With LDA, we obtain for ZrTiN2 [P3m1, no. 156] (+1% biaxial strain in the (0001) plane, other dimensions held) a density of electronic states g(E) within roughly 0.4 eV on either side of the Fermi level of 0.374 states/eV per atom, an energy difference ΔE with respect to the unstrained lattice of 4.025 meV per atom and a mean in-plane stress (negative in compression) of 6.259 GPa.

With PBEsol, we obtain for Ta2NbN3 [Imm2, no. 44] (+2.4% biaxial strain in the (001) plane, other dimensions held) a density of electronic states g(E) within roughly 0.4 eV on either side of the Fermi level of 0.134 states/eV per atom, an energy difference ΔE with respect to the unstrained lattice of 29.01 meV per atom and a mean in-plane stress (negative in compression) of 16.54 GPa.

With r2SCAN+D3(BJ), we obtain for WMoP2I2 [Pmc2_1, no. 26] (-4.5% biaxial strain in the (010) plane) a density of electronic states g(E) within roughly 0.4 eV on either side of the Fermi level of 0.522 states/eV per atom, an energy difference ΔE with respect to the unstrained lattice of 55.70 meV per atom and a mean in-plane stress (negative in compression) of -9.073 GPa.

Calculations on MoGe2 [Pnma, no. 62] (+1% uniaxial strain along [001]) with r2SCAN+rVV10 yield a density of electronic states g(E) within roughly 0.4 eV on either side of the Fermi level of 0.127 states/eV per atom.

Calculations on SbVS4 [P-6m2, no. 187] (spins alternating (0001) planes) with vdW-DF-cx yield a density of electronic states g(E) within roughly 0.4 eV on either side of the Fermi level of 0.536 states/eV per atom and a largest single-site spin moment (m_max) of 0.741 Bohr magnetons.

Calculations on CoPd3Cu2Sn6 [P-3m1, no. 164] (-3% uniaxial strain along [0001]) with r²SCAN (remark: doubtful: the average over energy may be far from the value at the Fermi level itself, and can even change the other way) yield a density of electronic states g(E) within roughly 0.4 eV on either side of the Fermi level of 0.475 states/eV per atom.

Calculations on TiMoN2 [Cc, no. 9] with r²SCAN yield a density of electronic states g(E) within roughly 0.4 eV on either side of the Fermi level of 0.388 states/eV per atom.

With PBEsol, we obtain for Ti5TaAl2C4 [P3m1, no. 156] a density of electronic states g(E) within roughly 0.4 eV on either side of the Fermi level of 0.326 states/eV per atom.

Calculations on TiRuIr2O8 [Cmm2, no. 35] (+1.6% uniaxial strain along [010]) with PBEsol yield a density of electronic states g(E) within roughly 0.4 eV on either side of the Fermi level of 0.494 states/eV per atom.

Calculations on PdPt2Te3 [Cmc2_1, no. 36] with PBE yield a density of electronic states g(E) within roughly 0.4 eV on either side of the Fermi level of 0.539 states/eV per atom.

Calculations on NbMoV2O8 [Pmmm, no. 47] (-1.6% biaxial strain in the (001) plane) with PBE yield a density of electronic states g(E) within roughly 0.4 eV on either side of the Fermi level of 0.508 states/eV per atom, a near-EF spin polarization of 56.09 %, a largest single-site spin moment (m_max) of 1.218 Bohr magnetons, an energy difference ΔE with respect to the unstrained lattice of 9.676 meV per atom and a mean in-plane stress (negative in compression) of -8.932 GPa.

Calculations on TiMo3S4Se4 [Pmm2, no. 25] (+3% biaxial strain in the (010) plane, other dimensions held) with rev-vdW-DF2 (remark: doubtful: the average over energy may be far from the value at the Fermi level itself, and can even change the other way) yield a density of electronic states g(E) within roughly 0.4 eV on either side of the Fermi level of 0.354 states/eV per atom.

With revTPSS, we obtain for Zr3Ta2Si3 [P6_3/mcm, no. 193] a density of electronic states g(E) within roughly 0.4 eV on either side of the Fermi level of 0.545 states/eV per atom.

Calculations on AuAgGa4 [Pmn2_1, no. 31] (+0.8% biaxial strain in the (010) plane) with PBEsol yield a density of electronic states g(E) within roughly 0.4 eV on either side of the Fermi level of 0.325 states/eV per atom, an energy difference ΔE with respect to the unstrained lattice of 0.791 meV per atom and a mean in-plane stress (negative in compression) of 0.993 GPa.

With PBE, we obtain for Zr6CP5 [C2/m, no. 12] a density of electronic states g(E) within roughly 0.4 eV on either side of the Fermi level of 0.358 states/eV per atom.

Calculations on WO2 [P2_1/c, no. 14] with PBEsol yield a density of electronic states g(E) within roughly 0.4 eV on either side of the Fermi level of 0.240 states/eV per atom.

With LDA, we obtain for RuTa2NbO8 [Cmmm] a density of electronic states g(E) within roughly 0.4 eV on either side of the Fermi level of 0.254 states/eV per atom.

With LDA, we obtain for TaSn3Se8 [P2/m] (+0.5% biaxial strain in the (010) plane) a density of electronic states g(E) within roughly 0.4 eV on either side of the Fermi level of 0.237 states/eV per atom.

Calculations on KCo2Hg9 [P6/mmm, no. 191] with PBE yield a density of electronic states g(E) within roughly 0.4 eV on either side of the Fermi level of 0.727 states/eV per atom, a near-EF spin polarization of -47.03 % and a largest single-site spin moment (m_max) of 1.311 Bohr magnetons.

Calculations on Na2IrO3 [C2/m, no. 12] (-2.4% uniaxial strain along [010]) with PBEsol yield a density of electronic states g(E) within roughly 0.4 eV on either side of the Fermi level of 0.478 states/eV per atom, a near-EF spin polarization of -38.97 %, a largest single-site spin moment (m_max) of 0.442 Bohr magnetons, an energy difference ΔE with respect to the unstrained lattice of 2.614 meV per atom and a σ_uniaxial (tensile > 0) of -3.119 GPa. Measurements on Na2IrO3 (C2/m) find an ordered moment of 0.22 μB (for Ir, at a low temperature, by neutron diffraction, on a single crystal).

With PBE, we obtain for WSe3 [P-42_1m, no. 113] a density of electronic states g(E) within roughly 0.4 eV on either side of the Fermi level of 0.606 states/eV per atom.

Calculations on TiNb2N3 [P4/mmm] with PBEsol yield a density of electronic states g(E) within roughly 0.4 eV on either side of the Fermi level of 0.463 states/eV per atom.

With PBEsol, we obtain for Ca2Ir2O5 [Pbam, no. 55] a density of electronic states g(E) within roughly 0.4 eV on either side of the Fermi level of 0.537 states/eV per atom, a G_Hill of 65.68 GPa, a Young's modulus (Voigt–Reuss–Hill average) of 175.7 GPa, a Poisson's ratio (Hill) of 0.337, a polycrystalline P-wave velocity of 5.526 km/s and an isotropic aggregate VS of 2.738 km/s.

With LDA, we obtain for PtCo6CuAl8 [Pmmm, no. 47] a density of electronic states g(E) within roughly 0.4 eV on either side of the Fermi level of 0.437 states/eV per atom.

With PBEsol, we obtain for HfGe [Cmcm, no. 63] a density of electronic states g(E) within roughly 0.4 eV on either side of the Fermi level of 0.354 states/eV per atom.

With PBEsol, we obtain for Fe2CoPd [Pmmm, no. 47] a density of electronic states g(E) within roughly 0.4 eV on either side of the Fermi level of 0.801 states/eV per atom, a near-EF spin polarization of -57.72 % and a largest single-site spin moment (m_max) of 2.783 Bohr magnetons.

Calculations on TaSbO [C2/m, no. 12] with PBE yield a density of electronic states g(E) within roughly 0.4 eV on either side of the Fermi level of 0.476 states/eV per atom.

Calculations on HfWC [Pnma, no. 62] with PBE yield a density of electronic states g(E) within roughly 0.4 eV on either side of the Fermi level of 0.424 states/eV per atom.

With PBEsol, we obtain for Zr10AlPb6Sn [P-31m, no. 162] (+2.25% uniaxial strain along [11-20], other dimensions held) a density of electronic states g(E) within roughly 0.4 eV on either side of the Fermi level of 0.624 states/eV per atom, an energy difference ΔE with respect to the unstrained lattice of 6.642 meV per atom and a σ_uniaxial (tensile > 0) of 4.206 GPa.

With LAK, we obtain for InBNAs [P3m1] (on the lattice of GaBNAs) a density of electronic states g(E) within roughly 0.4 eV on either side of the Fermi level of 0.232 states/eV per atom.

With revTPSS, we obtain for CaMnSO2 [P4/mmm, no. 123] (at 6 GPa) a density of electronic states g(E) within roughly 0.4 eV on either side of the Fermi level of 0.223 states/eV per atom and a largest single-site spin moment (m_max) of 2.364 Bohr magnetons.

Calculations on Ti5Ge3 [P6_3/mcm, no. 193] with PBE yield a density of electronic states g(E) within roughly 0.4 eV on either side of the Fermi level of 0.738 states/eV per atom.